First-principles data

LaBi3O8 (Cm), +3% biaxial strain in the (100) plane
functional: DFT-r2SCAN
volume: 15.5 Å³/atom

trigonal InAlPSb (P3m1)
functional: MACE-MPA-0 (machine-learned potential)
volume: 27.5 Å³/atom

tetragonal NbTaC2 (P4/mmm)
functional: DFT (LDA)
volume: 10.9 Å³/atom

tetragonal Nb2WCN2 (I4mm)
functional: DFT-r2SCAN
volume: 10.9 Å³/atom

orthorhombic FeNiB2 (Pmc2_1)
functional: PET-OMat-S (machine-learned potential)
volume: 7.9 Å³/atom

Mg2SnGeO6 (R3), +1% uniaxial strain along [11-20]
functional: DFT-PBE
volume: 10.9 Å³/atom

tetragonal Fe2Pt3Pd3 (P4mm), -2.25% biaxial strain parallel to (001)
functional: DFT-PBE
volume: 14.5 Å³/atom

3C-silicon carbide, -1.5% strain applied along the [110] axis
functional: DFT-PBE
volume: 10.4 Å³/atom
observed: unstrained SiC (F-43m): volume 10.35 Å³/atom (diffraction)